DFT results

- HfTi6C7 in R-3m, at 4 GPa: MACE-MPA-0 (machine-learned potential) atomic volume 10.4 A^3/atom
- ordered W0.75Mo0.25S2 in P-6m2, under 8 GPa pressure: CHGNet 0.3.0+D3(BJ) (machine-learned potential) atomic volume 15.9 A^3/atom
- intermetallic Fe2Co in Fmmm, -1.5% isotropic strain within the (010) plane: DFT (PBEsol) atomic volume 10.7 A^3/atom
- LiInHf2O6 (lithium indium hafnium oxide) in Pmm2, under 12 GPa pressure: PET-OMat-S (machine-learned potential) atomic volume 12.6 A^3/atom
- intermetallic AgAu3Cu2Sn2 in Pm, -3% isotropic strain within the (001) plane: PET-MAD-S 1.6 (machine-learned potential) atomic volume 17.9 A^3/atom
- intermetallic MgTiNi2Bi2 in R3m, -2% isotropic strain within the (0001) plane: PET-MAD-S 1.6 (machine-learned potential) atomic volume 18.5 A^3/atom
- ordered In0.75Ga0.25Te0.25Se0.75 in P3m1, uniaxial strain ε = -1% along [0001]: PET-MAD-S 1.6+D3(BJ) (machine-learned potential) atomic volume 29.4 A^3/atom
- SnGeS4 in I-4: MACE-MPA-0 (machine-learned potential) atomic volume 27.3 A^3/atom
- ordered In0.25Ga0.5Al0.25Sb in Cm: DFT (PBE) atomic volume 31.6 A^3/atom
- Ba2PbGeF12 in C2/m: PET-MAD-S 1.6 (machine-learned potential) atomic volume 14.9 A^3/atom
- ordered Ta0.25Nb0.75Bi in Pmm2: PET-MAD-S 1.6 (machine-learned potential) atomic volume 23.0 A^3/atom
- HfSiO4 in R-3m: DFT (PBEsol) atomic volume 9.2 A^3/atom; vs experimental value: HfSiO4 (I41/amd): volume 10.73 Å³/atom (diffraction)
- ordered Cd0.25Mg0.5Zn0.25O in Amm2, -2.4% isotropic strain within the (001) plane: DFT (PBEsol) atomic volume 13.1 A^3/atom
- NiSb3 (nickel antimonide) in Im-3: SevenNet-l3i5 (machine-learned potential) atomic volume 24.6 A^3/atom
- ordered Mg0.5Cd0.5S0.75Se0.25 in Cmmm, +1% isotropic strain within the (010) plane: PBEsol+D3(BJ) atomic volume 19.1 A^3/atom
- HfSn2S2Se4 in P3m1: rev-vdW-DF2 atomic volume 24.7 A^3/atom
- W2CoB2 in Immm, at 2 GPa: DFT (PBEsol) atomic volume 10.0 A^3/atom; vs experimental value: W2CoB2 (Immm) at ambient pressure: volume 10.26 Å³/atom (diffraction)
- AlB5N6 in Amm2: DFT-LDA atomic volume 9.6 A^3/atom
- InCrO3 (indium chromium oxide) in R3c: PBE+U atomic volume 11.5 A^3/atom
- ordered SrHf0.5Zr0.5O3 in P4/mmm: DFT (PBEsol) atomic volume 13.9 A^3/atom
- FeNi2O4 (iron nickel oxide) in Fd-3m, -2.25% isotropic strain within the (001) plane: DFT (PBEsol) (remark: doubtful) atomic volume 9.0 A^3/atom
- wurtzite AlSb: PBEsol+D3 atomic volume 29.1 A^3/atom; vs experimental value: AlSb (F-43m): volume 28.86 Å³/atom (diffraction)
- B2 RhIn: DFT (PBE) atomic volume 17.0 A^3/atom; vs experimental value: volume 16.32 Å³/atom (diffraction)
- ordered Na0.25Li0.75H in Pmmm, -1.5% isotropic strain within the (100) plane: SevenNet-0+D3(BJ) (machine-learned potential) atomic volume 8.4 A^3/atom